Calculated properties

## omega-Ta
HSE03 results
calculated band gap: 0.00 eV
measured: Ta (Im-3m): band gap 0 eV (a metal, no gap)

## hexagonal BaBr₂, +3% strain applied along the [11̄00] axis
GGA-PBEsol results
volume: 32.8 Å³/atom
measured: unstrained BaBr2 (Pnma): volume 33.90 Å³/atom (diffraction)

## SbSeBr (P3m1), lattice fixed to that of SbSeCl
MGGAC results
calculated smallest direct gap: 1.141 eV

## Sr₅MgO₆ (C2/m), biaxial ε∥ = +1%, (100) plane
r²SCAN+D3(BJ)-ATM results
energy relative to the unstrained cell: 1.919 meV/atom
mean in-plane stress, positive in tension: 1.926 GPa

## LaRhGa (C2/m)
HSE06 hybrid DFT results
calculated band gap: 0.00 eV

## Sr₂TeH₂ (I4/mmm)
PET-MAD-S 1.6+D3(BJ) (machine-learned potential) results
volume: 22.0 Å³/atom

## SrH₂CaO₂BrCl (Cm), lattice fixed to that of SrH₂PbO₂BrCl
DD-r²SCANH results
calculated band gap: 7.48 eV

## CsLiWO₄ (I4̄)
DFT-LDA results
remark: doubtful: it includes the strain energy of another functional's geometry
energy of formation: -2.50 eV/atom

## RuPdGa₂ (P4/mmm)
GGA-PBEsol results
energy of formation: -0.51 eV/atom

## Pt₄Pd₃Si (I4/mmm), +2.25% shear deformation between [110] and [001]
r²SCAN+SOC results
density of states within about 0.2 eV of the Fermi level: 0.901 states/eV per atom

## Cs₄AuCuAs₂ (C2/m), at 6 GPa
GGA-PBEsol results
calculated smallest direct gap: 0.648 eV

## Ni₃ZnAl₂ (P4/mmm)
r²SCAN+rVV10 results
calculated band gap: 0.00 eV

## TaRhPtMn (I4̄m2)
GGA-PBEsol results
density: 15.43 g/cm³
mean distance to the nearest neighbour: 2.725 Å
lattice constant a: 3.870 Å
lattice constant c: 7.674 Å
mean distance from the Pt site to its 12 nearest neighbours: 2.729 Å

## D019 Ti₃Sn
DFT-LDA results
volume: 16.8 Å³/atom

## Al₆BP₇ (R3m)
r2SCAN meta-GGA results
lowest optical phonon at the zone centre (negative if imaginary): 60.84 cm⁻¹
mean lattice thermal conductivity at 300 K: 16.85 W/(m K)
lattice thermal conductivity across the c axis at 300 K: 16.78 W/(m K)
lattice thermal conductivity along the c axis at 300 K: 16.98 W/(m K)
mean lattice thermal conductivity at 300 K with a single isotope of each element: 16.87 W/(m K)

## CaYIr₂Ga (Imm2)
HISS results
bulk modulus: 117 GPa